Q: What does DFT-r2SCAN give for potassium hexafluorotantalate in R-3m?
A: The calculated energy gap is 6.82 eV.

Task: estimate the DFT-PBEsol result for magnesium boron nitride in P4/mmm (-1% [001] uniaxial strain) (remark: doubtful: the gap is so narrow that the bands may be crossed or inverted).
Answer: calculated energy gap 0.08 eV

Task: estimate the DFT (LDA) result for half-Heusler HfPtGe in F-43m (+1.6% biaxial strain in the (111) plane).
Answer: calculated energy gap 0.79 eV

Q: What does DFT-PBEsol give for InAlPBi in P2221?
A: The calculated energy gap is 0.00 eV.

Task: estimate the DFT (LDA) result for MnPbAl2 intermetallic in I4/mmm.
Answer: calculated energy gap 0.00 eV

Task: estimate the DD-RSH-CAM result for TiP2O6F2 in P-3m1 (ε_biax = +1.5% in the (0001) plane, all other strains zero).
Answer: calculated energy gap 6.55 eV

Q: What does DFT-HSE06 give for La2LuAlS6 (lanthanum lutetium aluminum sulfide) in R3?
A: The calculated energy gap is 3.09 eV.

Task: estimate the B1WC result for AgCNS in R3m.
Answer: calculated energy gap 3.41 eV
Experimentally, AgCNS (C2/c) has a band gap of 3.4 eV (powder, nanostructure, diffuse reflectance).

Q: What does MS2 give for α-Al4SiC4 (+3% [1-100] uniaxial strain)?
A: The calculated energy gap is 1.08 eV.
In experiments on unstrained Al4SiC4 (hexagonal wurtzite-type Al4SiC4, P63mc), the band gap is 2.5 eV (phase modulated spectroscopic ellipsometry).

Task: estimate the r²SCAN0 result for ScNiAs in F-43m.
Answer: calculated energy gap 1.42 eV

Task: estimate the PBEsol+D3(BJ) result for magnesium iodide in I-42d.
Answer: calculated energy gap 3.54 eV

Q: What does GW (G0W0@HSE06) give for ordered In0.75Ga0.25As in P-4m2?
A: The calculated energy gap is 0.59 eV.
When In0.75Ga0.25As (alloy, F-43m) is measured, the band gap is 0.57 eV (13 K, photoluminescence).